Simulation summary

RePd2Co in I4/mmm by PBEsol -> Debye temperature ΘD from the average sound velocity 416.0 K
iron aluminum silicide FeAlSi in C2/m by PBEsol -> calculated E_gap 0.00 eV
CaAt2 in P-3m1 by HSE06+D3 -> calculated Eg (direct) 3.910 eV, hole effective mass (harmonic mean over directions) 0.626 m₀
Ag3NO3Se in R3c by HSE06 -> calculated E_gap 1.78 eV
Zr-Mo compound Zr7Mo in I4/mmm by r2SCAN -> cell volume per atom 21.9 Å3/atom
Pt-Cu-Al compound PtCuAl6 in P4/mmm by PET-OMat-S (machine-learned potential) (remark: without LO-TO splitting) -> ω_max(Γ) 297 cm-1
copper aluminum telluride CuAlTe2 in I-42d, uniaxial strain ∥ [100]: -1.6% by HSE06 -> calculated E_gap 2.24 eV; vs experiment: unstrained CuAlTe2 (I-42d): band gap 2.06 eV
CdGa4As4Se in R3m, +2% uniaxial strain along [11-20] by PBEsol -> cell volume per atom 23.9 Å3/atom